trigonal Sr₃Ti₂ZrO₉ (P3̄m1, no. 164) (ε_biax = -2.4% in the (0001) plane) was studied in rigid-ion Morse (force field), where its atomic volume equals 12.4 Å^3/atom.

Within PBE0, hexagonal CsVCl3 (P63/mmc) (remark: not the ground state) is found to have an atomic volume of 29.3 Å^3/atom. In experiments on it, the volume is 27.28 Å³/atom (diffraction).